At the rev-vdW-DF2 level, Heusler Ni2MnSn in Fm-3m shows an enthalpy of formation of -0.16 eV/atom. Experiment gives it a formation enthalpy of -118.8 kJ/mol (298 K, direct reaction calorimetry).

According to rev-vdW-DF2, Ga₅Y₃O₁₂ in Ia-3d, No. 230 has a modulus of elasticity in shear (isotropic) of 83.0 GPa, an aggregate Young's modulus of 213 GPa, a polycrystalline Poisson's ratio ν of 0.282, a C11 of 266 GPa, a C12 of 111 GPa and a C13 of 111 GPa. Experiment gives it a shear modulus of 92 GPa (garnet, single crystal, average from measured elastic constants, Brillouin scattering), a Young's modulus of 235 GPa (garnet, single crystal, average from measured elastic constants, Brillouin scattering), a Poisson's ratio of 0.28 (garnet, single crystal, average from measured elastic constants, Brillouin scattering), a C11 of 287 GPa (single crystal) and a C12 of 117 GPa (garnet).